First-principles data

1. GeSi11 (space group R3): GFN1-xTB (tight binding) c13 41.62 GPa, c33 167.9 GPa, c44 33.91 GPa
2. ordered Sn0.2Si0.8C (space group I-4): DFT (PBEsol) c13 129.3 GPa, c33 349.9 GPa, c44 207.8 GPa, Voigt-Reuss-Hill Poisson ratio ν_VRH 0.187, empirical Vickers hardness estimate 24.15 GPa, vL (polycrystal) 9.839 km s⁻¹
3. hcp palladium (space group P6_3/mmc): DFT (PBEsol) c13 146.0 GPa, c33 301.5 GPa, c44 32.48 GPa
4. ordered Sn0.1Si0.4Ge0.5 (space group I-4): DFT (PBEsol) c13 50.19 GPa, c33 125.8 GPa, c44 62.01 GPa, Voigt-Reuss-Hill Poisson ratio ν_VRH 0.225, empirical Vickers hardness estimate 7.650 GPa, vL (polycrystal) 5.720 km s⁻¹
5. YAl4N5 (space group I4/m): DFT (PBEsol) c13 129.5 GPa, c33 324.9 GPa, c44 147.4 GPa, Voigt-Reuss-Hill Poisson ratio ν_VRH 0.228, vL (polycrystal) 9.559 km s⁻¹, polycrystalline transverse sound velocity 5.673 km s⁻¹
6. ZnSiCS (space group P3m1): DFT (PBEsol) c13 59.36 GPa, c33 330.9 GPa, c44 64.62 GPa, Voigt-Reuss-Hill Poisson ratio ν_VRH 0.242, vL (polycrystal) 7.791 km s⁻¹, polycrystalline transverse sound velocity 4.547 km s⁻¹
7. SnNbGe2 (space group P-4m2): DFT (PBE) c13 50.74 GPa, c33 75.08 GPa, c44 4.42 GPa, Voigt-Reuss-Hill Poisson ratio ν_VRH 0.451, vL (polycrystal) 3.450 km s⁻¹, polycrystalline transverse sound velocity 1.035 km s⁻¹
8. hcp Ru (space group P63/mmc): DFT (PBE) c13 174.2 GPa, c33 653.9 GPa, c44 189.6 GPa, Voigt-Reuss-Hill Poisson ratio ν_VRH 0.240, vL (polycrystal) 6.925 km s⁻¹, polycrystalline transverse sound velocity 4.049 km s⁻¹; vs measured: C13 167.4 GPa (hexagonal, single crystal, 293 K, ultrasonic), C33 624 GPa (hexagonal, single crystal, 298 K), C44 185.3 GPa (hcp, single crystal, 173 K), Poisson's ratio 0.25 (hcp), longitudinal speed of sound 6.78 km/s (single crystal, 295 K), transverse speed of sound 3668 m/s, or 3.668 km/s (polycrystal, 293 K)
9. Zn2SeTe (space group P3m1): RPBE c13 22.06 GPa, c33 87.93 GPa, c44 19.08 GPa, Voigt-Reuss-Hill Poisson ratio ν_VRH 0.277, vL (polycrystal) 3.792 km s⁻¹, polycrystalline transverse sound velocity 2.107 km s⁻¹
10. AlWN2 (space group P-3m1): DFT (PBEsol) c13 150.8 GPa, c33 776.5 GPa, c44 201.4 GPa, Voigt-Reuss-Hill Poisson ratio ν_VRH 0.232, vL (polycrystal) 7.527 km s⁻¹, polycrystalline transverse sound velocity 4.447 km s⁻¹
11. GaAl3P2Sb2 (space group P-4m2): DFT (PBE) c13 45.54 GPa, c33 91.05 GPa, c44 44.46 GPa, Voigt-Reuss-Hill Poisson ratio ν_VRH 0.258, empirical Vickers hardness estimate 5.446 GPa, vL (polycrystal) 5.414 km s⁻¹
12. ordered AlP0.5As0.5 (space group R3m): DFT (PBE) c13 37.32 GPa, c33 149.4 GPa, c44 38.27 GPa, Voigt-Reuss-Hill Poisson ratio ν_VRH 0.257, empirical Vickers hardness estimate 6.543 GPa, vL (polycrystal) 6.648 km s⁻¹
13. ordered ZnCl1.5Br0.5 (space group P3m1): PBE+D3(BJ) c13 7.77 GPa, c33 23.14 GPa, c44 4.99 GPa
14. CdCuS2 (space group P3m1): AM05 c13 52.98 GPa, c33 120.7 GPa, c44 11.07 GPa, Voigt-Reuss-Hill Poisson ratio ν_VRH 0.396, vL (polycrystal) 4.234 km s⁻¹, polycrystalline transverse sound velocity 1.758 km s⁻¹
15. PdAu3 (space group P-6m2): r²SCAN+rVV10 c13 127.2 GPa, c33 223.8 GPa, c44 22.06 GPa, Voigt-Reuss-Hill Poisson ratio ν_VRH 0.411, vL (polycrystal) 3.507 km s⁻¹, polycrystalline transverse sound velocity 1.363 km s⁻¹
16. TiSiC2 (space group P63mc): DFT (PBE) c13 117.6 GPa, c33 254.5 GPa, c44 54.15 GPa, Voigt-Reuss-Hill Poisson ratio ν_VRH 0.309, vL (polycrystal) 8.956 km s⁻¹, polycrystalline transverse sound velocity 4.706 km s⁻¹
17. Mg4Ta2S9 (space group P-3c1): DFT (PBEsol) c13 48.28 GPa, c33 128.2 GPa, c44 7.84 GPa, Voigt-Reuss-Hill Poisson ratio ν_VRH 0.395, vL (polycrystal) 4.804 km s⁻¹, polycrystalline transverse sound velocity 2.005 km s⁻¹
18. hcp Co (space group P63/mmc): AM05 c13 129.1 GPa, c33 475.2 GPa, c44 113.4 GPa, largest local spin magnetic moment μ_spin 1.548 μB, Voigt-Reuss-Hill Poisson ratio ν_VRH 0.285, vL (polycrystal) 6.559 km s⁻¹; vs measured: C13 103 GPa (single crystal, 298 K), C33 358.1 GPa (single crystal, 300 K), C44 76 GPa (hcp, single crystal), ordered moment 1.71 μB (powder, for Co), Poisson's ratio 0.31 (polycrystal, 295 K), longitudinal speed of sound 5730 m/s (hcp, 293 K)
19. ordered AlSe0.75S0.25 (space group P3m1): DFT-LDA c13 9.95 GPa, c33 35.00 GPa, c44 7.67 GPa
20. 1T-hafnium ditelluride: optB88-vdW c13 15.63 GPa, c33 40.07 GPa, c44 15.53 GPa, Voigt-Reuss-Hill Poisson ratio ν_VRH 0.233
21. Al2Pb (space group I4/mmm): rev-vdW-DF2 (remark: doubtful: it relaxed to a cell whose proportions differ from the given one's by over 8%) c13 44.40 GPa, c33 51.95 GPa, c44 6.03 GPa, Voigt-Reuss-Hill Poisson ratio ν_VRH 0.447, vL (polycrystal) 2.826 km s⁻¹, polycrystalline transverse sound velocity 0.875 km s⁻¹
22. lithium bismuthate (LiBiO3) (space group R-3): DFT (PBEsol) c13 17.44 GPa, c33 80.64 GPa, c44 6.37 GPa, Voigt-Reuss-Hill Poisson ratio ν_VRH 0.364
23. ScInAl2O6 (space group P-3m1): DFT (PBEsol) c13 143.9 GPa, c33 314.9 GPa, c44 124.4 GPa
24. Li2NbSbO6 (space group R-3): DFT (PBE) c13 99.98 GPa, c33 257.3 GPa, c44 114.7 GPa, Voigt-Reuss-Hill Poisson ratio ν_VRH 0.222, vL (polycrystal) 7.420 km s⁻¹, polycrystalline transverse sound velocity 4.438 km s⁻¹
25. LuAl3O6 (space group R3): DFT (r2SCAN) c13 103.3 GPa, c33 333.9 GPa, c44 108.3 GPa, Voigt-Reuss-Hill Poisson ratio ν_VRH 0.270, vL (polycrystal) 7.675 km s⁻¹, polycrystalline transverse sound velocity 4.306 km s⁻¹
26. ScBiSe2Te (space group R3m): DFT-LDA c13 27.28 GPa, c33 66.32 GPa, c44 27.46 GPa, Voigt-Reuss-Hill Poisson ratio ν_VRH 0.254
27. ordered ZnSe0.25Te0.75 (space group P-4m2): DFT (PBEsol) c13 42.87 GPa, c33 73.12 GPa, c44 32.98 GPa, Voigt-Reuss-Hill Poisson ratio ν_VRH 0.300, vL (polycrystal) 3.909 km s⁻¹, polycrystalline transverse sound velocity 2.091 km s⁻¹
28. Cu2NF (space group P-4m2): revPBE c13 70.00 GPa, c33 216.4 GPa, c44 2.65 GPa, Voigt-Reuss-Hill Poisson ratio ν_VRH 0.434
29. ordered In0.5Ga0.5Sb (space group P3m1): DFT (PBEsol) (remark: doubtful) c13 23.57 GPa, c33 98.24 GPa
30. Tl3ClBr2 (space group P-6m2): DFT (PBE) c13 13.70 GPa, c33 30.85 GPa, c44 8.11 GPa, Voigt-Reuss-Hill Poisson ratio ν_VRH 0.352, vL (polycrystal) 1.991 km s⁻¹, polycrystalline transverse sound velocity 0.951 km s⁻¹
31. Al4PAs3 (space group R3m): DFT (PBEsol) c13 40.09 GPa, c33 146.9 GPa, c44 36.01 GPa, Voigt-Reuss-Hill Poisson ratio ν_VRH 0.271, empirical Vickers hardness estimate 6.181 GPa, vL (polycrystal) 6.201 km s⁻¹
32. InAl2P2As (space group P3m1): DFT (PBE) c13 35.92 GPa, c33 139.2 GPa, c44 32.62 GPa, Voigt-Reuss-Hill Poisson ratio ν_VRH 0.268, empirical Vickers hardness estimate 5.695 GPa, vL (polycrystal) 5.744 km s⁻¹